With MACE-MPA-0 (machine-learned potential), we obtain for AgAlGeSe<sub>4</sub> (space group I-4) a ΔE<sub>f</sub> of -0.5 eV per atom. Calculations on Ag<sub>2</sub>Cd<sub>2</sub>Cs<sub>2</sub>SeTe<sub>3</sub> (space group C2) with r²SCAN yield a wavenumber of the lowest-lying optical phonon at the Brillouin zone centre (negative if imaginary) of 28.40 cm-1, a mean high-frequency relative permittivity of 6.073 and a polarization-averaged long-wavelength refractive index of 2.464. Calculations on zirconium niobium arsenide (ZrNbAs) (space group I4/mmm) (+1.6% biaxial strain in the (001) plane, other dimensions held) with HSE (remark: without LO-TO splitting) yield a highest Γ-point phonon frequency of 272 cm-1. Calculations on In4Ga3N7 (space group R3m) with PET-OMAD-S (machine-learned potential) (remark: without LO-TO splitting) yield a highest Γ-point phonon frequency of 667 cm-1. Calculations on MgHfCoGa (space group F-43m) with r²SCAN (remark: doubtful: a missing or small moment may come from starting with too little spin, or none) yield a N(E) within ~0.2 eV of E<sub>F</sub> of 0.564 states/eV per atom and a ⟨v<sub>F</sub>⟩ of 2.912 10⁵ m/s. With rVV10, we obtain for ordered In<sub>0.5</sub>Al<sub>0.5</sub>P (space group I-42d) (-1.5% biaxial strain in the (001) plane) a wavenumber of the lowest-lying optical phonon at the Brillouin zone centre (negative if imaginary) of 79.58 cm-1. With HSE, we obtain for zirconium orthosilicate (ZrSiO<sub>4</sub>) (space group P6<sub>3</sub>mc) a calculated E<sub>gap</sub> of 6.4 eV. Experiment gives ZrSiO4 (amorphous) a band gap of 6.0 eV. Calculations on potassium palladium phosphide (KPd<sub>2</sub>P<sub>2</sub>) (space group I4/mmm) with r²SCAN yield a ΔE<sub>f</sub> of -0.5 eV per atom. With WC, we obtain for strontium indium phosphide (SrInP) (space group P3m1) (on the lattice of SrInAs) a calculated E<sub>gap</sub> of 0.6 eV. Calculations on cadmium mercury zinc sulfide (Cd<sub>2</sub>HgZnS<sub>4</sub>) (space group R3m) with PET-OMat-S (machine-learned potential) yield an atomic volume of 25 A^3/atom. Calculations on ScPb2NbO6 (space group Amm2) with HSE yield a calculated direct gap E<sub>g</sub>,dir of 3.853 eV. When ScPb2NbO6 (alloy, Pm-3m) is measured, the band gap is 3.2 eV (optical absorption edge). With PET-MAD-S 1.6 (machine-learned potential), we obtain for intermetallic Zr<sub>4</sub>Ru (space group I4/m) a ΔE<sub>f</sub> of -0.3 eV per atom. With GW (G0W0@HSE06), we obtain for magnesium zinc tungsten oxide (MgZn<sub>2</sub>WO<sub>6</sub>) (space group R3) a calculated direct gap E<sub>g</sub>,dir of 5.086 eV. Calculations on Be2SSe (space group P-4m2) (at 2 GPa) with HSE12s yield a calculated E<sub>gap</sub> of 3.3 eV. With GGA-PBEsol, we obtain for Cu<sub>6</sub>Ge<sub>2</sub>S (space group P-62m) an atomic volume of 13 A^3/atom. Calculations on intermetallic NaLaAuBi (space group F-43m) with GGA-PBEsol yield a calculated direct gap E<sub>g</sub>,dir of 0.377 eV.